CCr2N [P-6m2, hexagonal]
functional: DFT-PBE
B0: 354 GPa

Pb4Sr3Te7 [R3, rhombohedral]
functional: r²SCAN+rVV10
density: 6.62 g/cm³
decomposition energy ΔEd (compound minus competing phases): 18 meV atom⁻¹
cohesive energy Ec: 3.69 eV atom⁻¹

LuNaO8ReTa [I-4, tetragonal]
functional: DFT (r2SCAN)
average volume per atom: 12.4 Å3/atom

CdNaSb [P63/mmc, hexagonal]
functional: HSEsol
heat of formation: -0.34 eV atom⁻¹

CrFeO6Pr2 [P21/c, monoclinic]
functional: DFT (r2SCAN)
average volume per atom: 11.8 Å3/atom

CaLi2O4Si [I-42m, tetragonal]
functional: hybrid DFT (HSE06)
heat of formation: -2.78 eV atom⁻¹

NiMnSe2 [Pmma]
functional: DFT (r2SCAN)
largest altermagnetic splitting between spin-up and spin-down bands: 0.63 eV
avg. altermagnetic splitting ΔE_avg: 0.128 eV
energy gain of the most stable altermagnetic configuration over the lowest non-altermagnetic one: 40.3 meV per magnetic atom

BN [R3m, rhombohedral]
functional: DFT (r2SCAN)
electronic dielectric constant: 4.46
lowest optical phonon frequency at Γ: 293 cm^-1
wavenumber of the highest vibrational mode at the Brillouin zone center with TO–LO splitting: 1300 cm^-1
measured: BN (cubic): electronic permittivity 4.5 (polycrystal, 298 K, hot-pressed compact of crystallites, infrared reflectivity oscillator analysis)

Cl4I2Sr3 [R-3m, rhombohedral]
functional: r²SCAN+rVV10
magnetization M: 0.00 μ_B/atom

BaO4Sb2 [Pccn, orthorhombic]
functional: hybrid DFT (HSE06)
calculated VBM–CBM gap: 2.52 eV

LiNi2Si2 [I4/mmm, tetragonal]
functional: DFT (r2SCAN)
shear modulus μ: 37 GPa
tensile modulus: 101 GPa

Ga4LuYb [Imm2, orthorhombic]
functional: DFT (r2SCAN)
B0: 74 GPa

Br2In [I-4, tetragonal]
functional: DFT (r2SCAN)
calculated VBM–CBM gap: 3.32 eV

NaLiZnS2 [P3m1]
functional: r²SCANh
calculated VBM–CBM gap: 3.12 eV
measured: NaLiZnS2 (alloy, P-3m1): band gap 3.41 eV (UV-Vis transmission)

CsInBr4 [I-4]
functional: DD-RSH-CAM with spin-orbit coupling
calculated Eg^dir − Eg (DD-RSH-CAM): 0.00 eV

BLi3N2 [C2/m, monoclinic]
functional: DFT (r2SCAN)
density: 1.80 g/cm³
decomposition energy ΔEd (compound minus competing phases): 32 meV atom⁻¹
cohesive energy Ec: 4.34 eV atom⁻¹
measured: BLi3N2 (α, tetragonal, P42212): density 1.75 g/cm³ (experimental density)

Sr(BrO3)2 [Cc]
functional: DFT (r2SCAN)
density: 3.97 g/cm³
decomposition energy ΔEd (compound minus competing phases): 98 meV atom⁻¹
cohesive energy Ec: 3.12 eV atom⁻¹

B2Be2O5 [Ccc2, orthorhombic]
functional: DD-r²SCANH
Eg^dir − Eg (DD-r2SCANH): 0.20 eV

CuF3 [R-3c, rhombohedral]
functional: hybrid DFT (HSE06)
average volume per atom: 11.4 Å3/atom

wurtzite MnTe [P63mc, hexagonal]
functional: DFT (r2SCAN)
average volume per atom: 31.5 Å3/atom
measured: MnTe (P63/mmc): volume 25.25 Å³/atom (diffraction)

H4PtRb2 [I4/mmm, tetragonal]
functional: DFT (r2SCAN)
heat of formation: -0.48 eV atom⁻¹

K3SrCo4O8 [P-4]
functional: r²SCAN+U
heat of formation: -1.59 eV atom⁻¹

Cs2F6GaTl [Fm-3m, cubic]
functional: hybrid DFT (HSE06)
calculated smallest direct gap: 6.56 eV

Sr2BC2N(CN2) [R3m]
functional: DFT (r2SCAN)
density: 2.68 g/cm³
decomposition energy ΔEd (compound minus competing phases): 283 meV atom⁻¹
cohesive energy Ec: 5.80 eV atom⁻¹